Calculated properties

Calculations on CSi2 (Cm) with DFT (PBEsol) yield a density of 2.833 g/cm³, a mean distance to the nearest neighbour of 1.860 Å, a lattice constant a of 5.726 Å, a lattice constant b of 9.959 Å, a lattice constant c of 5.899 Å and a β of the conventional cell of 108.1 °.
With DFT (PBEsol), we obtain for NaLi5 (P-62m) a density of 0.701 g/cm³, a mean distance to the nearest neighbour of 3.133 Å, a lattice constant a of 5.537 Å, a lattice constant c of 5.149 Å, a mean distance from Na to its 12 nearest neighbours of 3.214 Å and a mean distance from Li to its 12 nearest neighbours of 3.178 Å.
Calculations on cubic Zn4Se3S (P-43m) with DFT (PBEsol) yield a density of 5.102 g/cm³, a mean distance to the nearest neighbour of 2.379 Å, a lattice constant a of 5.569 Å, a mean distance from S to its 4 nearest neighbours of 2.346 Å and a mean distance from Se to its 4 nearest neighbours of 2.434 Å.
Calculations on Mg2In4SbAs (Cc) with DFT (PBEsol) yield a density of 5.954 g/cm³, a mean distance to the nearest neighbour of 2.824 Å, a lattice constant a of 10.96 Å, a lattice constant b of 8.041 Å, a lattice constant c of 9.495 Å and a β of the conventional cell of 110.1 °.
With DFT (PBEsol), we obtain for monoclinic Sn2P2IBr (Cm) a density of 4.894 g/cm³, a mean distance to the nearest neighbour of 2.663 Å, a lattice constant a of 12.94 Å, a lattice constant b of 7.672 Å, a lattice constant c of 8.937 Å and a β of the conventional cell of 129.3 °.
With DFT (PBE), we obtain for tetragonal ScTiN2 (P4/mmm) a density of 4.790 g/cm³, a mean distance to the nearest neighbour of 2.184 Å, a mean distance from Sc to its 6 nearest neighbours of 2.188 Å and a mean distance from Ti to its 6 nearest neighbours of 2.188 Å.
With DFT (PBE), we obtain for Al4AsPBi2 (Pm) a density of 4.811 g/cm³, a mean distance to the nearest neighbour of 2.516 Å, a mean distance from As to its 4 nearest neighbours of 2.553 Å and a mean distance from P to its 4 nearest neighbours of 2.488 Å.
Calculations on orthorhombic AuHO2 (Pmn2_1) with DFT (PBE) yield a density of 9.204 g/cm³, a mean distance to the nearest neighbour of 1.426 Å, a lattice constant a of 3.593 Å, a lattice constant b of 4.463 Å, a lattice constant c of 5.175 Å and a mean distance from Au to its 6 nearest neighbours of 2.225 Å.
Calculations on tetragonal Zr3InCN3 (P4/mmm) with DFT (PBEsol) yield a density of 7.469 g/cm³, a mean distance to the nearest neighbour of 2.279 Å, a mean distance from In to its 6 nearest neighbours of 2.308 Å and a mean distance from Zr to its 6 nearest neighbours of 2.308 Å.
Calculations on HfNbMo2Co4Si4 (Pm) with DFT (PBE) yield a density of 8.491 g/cm³, a mean distance to the nearest neighbour of 2.387 Å, a lattice constant a of 6.205 Å, a lattice constant b of 3.632 Å, a lattice constant c of 7.041 Å and a β of the conventional cell of 90.37 °.
Calculations on tetragonal CsTlI2Br (P4/mmm) with DFT (PBE) yield a density of 4.798 g/cm³, a mean distance to the nearest neighbour of 3.299 Å, a lattice constant a of 6.260 Å, a lattice constant c of 5.926 Å, a mean distance from Br to its 2 nearest neighbours of 2.963 Å and a mean distance from I to its 2 nearest neighbours of 3.130 Å.
With DFT (PBE), we obtain for monoclinic CdZnO2 (Pm) a density of 7.261 g/cm³, a mean distance to the nearest neighbour of 2.196 Å, a lattice constant a of 5.668 Å, a lattice constant b of 3.196 Å, a lattice constant c of 7.944 Å and a β of the conventional cell of 90.54 °.
Calculations on tetragonal Tl2Te5 (I4/m) with DFT (PBEsol) yield a density of 7.431 g/cm³, a mean distance to the nearest neighbour of 2.910 Å, a lattice constant a of 7.965 Å, a lattice constant c of 7.374 Å and a mean distance from Tl to its 4 nearest neighbours of 2.894 Å.
Calculations on triclinic HfSnGeSiO8 (P-1) with DFT (PBE) yield a density of 6.783 g/cm³, a mean distance to the nearest neighbour of 1.880 Å, a lattice constant a of 4.623 Å, a lattice constant b of 5.507 Å, a lattice constant c of 5.511 Å and a mean distance from Sn to its 6 nearest neighbours of 2.077 Å.
Calculations on orthorhombic K2Se3 (potassium triselenide) (Cmc2_1) with DFT (PBE) yield a density of 3.272 g/cm³, a mean distance to the nearest neighbour of 2.793 Å, a lattice constant a of 7.685 Å, a lattice constant b of 10.75 Å, a lattice constant c of 7.744 Å and a mean distance from K to its 8 nearest neighbours of 3.487 Å. In experiments on it, the density is 3.31 g/cm³ (directly measured, not X-ray density) and a = 7.692, b = 10.408, c = 7.717 Å (diffraction, on the paper's own axes).
Calculations on Ge4TeS3 (Pm-3m) with DFT (PBEsol) yield a density of 5.106 g/cm³, a mean distance to the nearest neighbour of 2.755 Å, a lattice constant a of 5.510 Å, a mean distance from S to its 6 nearest neighbours of 2.755 Å and a mean distance from Te to its 6 nearest neighbours of 2.755 Å.